When alpha-CO in P213 (at 1 GPa) is calculated with HSE06+D3, the lattice parameter along the a axis is 5.302 angstrom, the density ρ is 1.248 g/cm3, the mean distance to the closest neighbouring atom is 1.131 angstrom, the shortest O nearest-neighbour distance is 1.131 angstrom and the maximum first-shell O–neighbour separation r_max is 1.131 angstrom. When CO (cubic, molecular centres on fcc lattice, P213) is measured, a = 5.63 Å (below 62 K). When CO (solid, P213) at ambient pressure is measured, the density is 1.05 g/cm³ (corrected to 0 K).

When chalcopyrite beryllium silicon nitride is calculated with r2SCAN, the lattice parameter along the a axis is 4.054 angstrom, the unit cell dimension c is 8.120 angstrom, the density ρ is 3.242 g/cm3, the mean distance to the closest neighbouring atom is 1.749 angstrom, the shortest Si nearest-neighbour distance is 1.742 angstrom and the maximum first-shell Si–neighbour separation r_max is 1.742 angstrom. When BeSiN2 (wurtzite, P63mc) is measured, the density is 3.24 g/cm³ (X-ray density).

When CsRb2Na3As2 in R-3m is calculated with MACE-MPA-0 (machine-learned potential) (remark: without LO-TO splitting), the maximum zone-center phonon frequency (no LO-TO splitting) is 265 1/cm.

We ran r2SCAN on Rh10NiPt in I4/mmm and found that its density ρ is 13.00 g/cm3, its mean distance to the closest neighbouring atom is 2.677 angstrom, its lattice parameter along the a axis is 3.792 angstrom, its unit cell dimension c is 22.79 angstrom, its avg. distance from Pt to its 12 NNs is 2.683 angstrom and its avg. distance from Ni to its 12 NNs is 2.683 angstrom.

We ran HSE06 on Cs2AcLaSe3S in Pm and found that its calculated E_gap is 3.09 eV.

We ran r2SCAN on Ga2NSb in Pmc2_1 (+1.2% uniaxial strain along [100]) (remark: without LO-TO splitting) and found that its maximum zone-center phonon frequency (no LO-TO splitting) is 566 1/cm.

When Sc2HfO5 in Cmcm is calculated with PBEsol, the directionally averaged hole effective mass (harmonic mean) is 1.559 m_e, the shear modulus (VRH average) is 65.55 GPa, the isotropic Young's modulus in the Voigt–Reuss–Hill (VRH) scheme is 173.9 GPa, the ν_VRH is 0.326 and the longitudinal acoustic velocity (polycrystalline average) is 6.828 km s⁻¹.

When Rb3TeF in Pm-3m is calculated with PBEsol, the volume is 32.7 Å³ per atom.

We ran M06-2X on Ba2Cu2STeSe in Cm (+2% biaxial strain in the (001) plane) and found that its calculated direct band gap is 4.107 eV.

When Ta2Co in I4/mcm (+2% biaxial strain in the (110) plane) is calculated with PBEsol, the minimum optical phonon frequency ω_min at the Γ point (imaginary modes negative) is 95.79 1/cm.

When Ba2SrGa3 in P-1 is calculated with SOGGA11 (remark: doubtful), the alloy formation enthalpy from the R-3m parent compounds BaGa and SrGa is 2.529 meV per atom.

We ran HISS+SOC on Zr2AuAg in Pmmm (on the lattice of Zr2AuZn) and found that its calculated E_gap is 0.00 eV.

We ran PBEsol on Mg2PdO4 in Cmmm and found that its volume is 10.8 Å³ per atom.

We ran PET-OMat-S (machine-learned potential) on MgHfZnGa in Pmmm and found that its bulk modulus B0 is 87 GPa.

When Ba2TiMnSe6 in P-3m1 is calculated with r2SCAN (remark: not the ground state), the minimum optical phonon frequency ω_min at the Γ point (imaginary modes negative) is 28.50 1/cm.

When β-hafnium chloronitride is calculated with PBEsol, the formation enthalpy is -1.95 eV/atom.

When silicon monophosphide in R3m is calculated with HSE06+D3(BJ), the calculated direct band gap is 2.631 eV and the energy per atom referenced to the R-3m structure is 1.75 meV per atom. Experiment gives SiP (Cmc21) a band gap of 1.71 eV.

When InAl2N3 in P3m1 (+1% uniaxial strain along [0001]) is calculated with r2SCAN (remark: without LO-TO splitting), the maximum zone-center phonon frequency (no LO-TO splitting) is 792 1/cm.

When LaPt2CuSi2 in P-3m1 is calculated with r²SCAN+SOC, the density of states N(E) averaged over approximately EF ± 0.2 eV is 0.485 states/eV per atom.

When Al7As2Sb5 in R3m (-1% uniaxial strain along [11-20]) is calculated with HSE06, the mean transverse strain ε_trans is 0.238 %.

We ran r²SCAN+SOC on LaAuZn2Sn in I4mm and found that its volume is 22.0 Å³ per atom.

When Cs2Cu2Cl2IBr in Amm2 (+3% uniaxial strain along [001]) is calculated with PET-MAD-S 1.6 (machine-learned potential) (remark: without LO-TO splitting), the maximum zone-center phonon frequency (no LO-TO splitting) is 244 1/cm.

When BaIn2PbCl6 in R3 is calculated with PBEsol (remark: without LO-TO splitting), the maximum zone-center phonon frequency (no LO-TO splitting) is 223 1/cm.

We ran HSE06 on AlInGa2O4F4 in Amm2 (remark: doubtful) and found that its directionally averaged hole effective mass (harmonic mean) is 3.015 m_e.